Calculated properties

compound, space group, case, method, volume [Å³ per atom], lab value
trigonal Cs2LiMnI6, P-3m1, -, PET-OMat-S (machine-learned potential), 41.5, -
orthorhombic ScZrNO2, I212121, under an applied pressure of 8 GPa, DFT-r2SCAN, 12.1, -
monoclinic Ca4Ni4Cd, C2/m, -, MACE-MPA-0 (machine-learned potential), 21.7, -
tetragonal Cd2HgS2Te, I-4m2, -, Stillinger-Weber (force field), 27.7, -
tetragonal Sr2ZrTiN4, P4mm, -, DFT-r2SCAN, 15.8, -
tetragonal LiZrCoPb, P4222, -, DFT-PBEsol, 16.3, -
cubic NaAg3SnTe4, P-43m, -, DFT-r2SCAN, 34.7, -
tetragonal BaMg2Ge2, I4/mmm, -, PET-OMat-S (machine-learned potential), 25.2, volume = 24.71 Å³/atom (diffraction)
TiTaO4, P21/c, -, DFT-r2SCAN, 11.2, -
orthorhombic ZrRu3N4, Cmmm, under an applied pressure of 12 GPa, DFT-PBEsol, 9.7, -
trigonal disodium hexafluoroiridate, P-31m, under an applied pressure of 2.5 GPa, DFT-HSE06, 12.9, -
InSe2, P-3m1, -, DFT-HSE06, 23.9, -
MoRu2Co, Pmm2, -, r2SCAN+rVV10, 13.0, -
Ta3Cr5, Cmmm, -1.5% uniaxial strain along [010], OFR2, 13.6, -
orthorhombic ethanedinitrile, Pbca, -2% equibiaxial strain in (001), r2SCAN+D3(BJ), 15.6, -
monoclinic RbBe4As2P, C2/m, -, TM, 16.8, -
cubic UNi2In, Fm-3m, +3.6% equibiaxial strain in (001), HISS, 18.0, -
orthorhombic SrIrNi, Imma, -, PET-OMat-S (machine-learned potential), 18.2, -
hexagonal titanium(IV) telluride, P63/mmc, -, rev-vdW-DF2, 27.4, TiTe2 (P-3m1): volume = 26.76 Å³/atom (diffraction)
monoclinic HfZr2TaSe8, P2/m, uniaxial [100] strain of +0.8%, rev-vdW-DF2, 24.2, -
tetragonal AgCd2AlS4, I-42m, -, DFT-r2SCAN, 23.3, -
tetragonal HgZn6Te7, I-4m2, -, DFT-r2SCAN, 29.5, -
hexagonal titania, P6222, initialized in the P6222 phase, DFT-r2SCAN, 19.8, TiO2 (P42/mnm): volume = 10.39 Å³/atom (diffraction)
Pb2HgTe3, Immm, -, MACE-MPA-0 (machine-learned potential), 33.4, -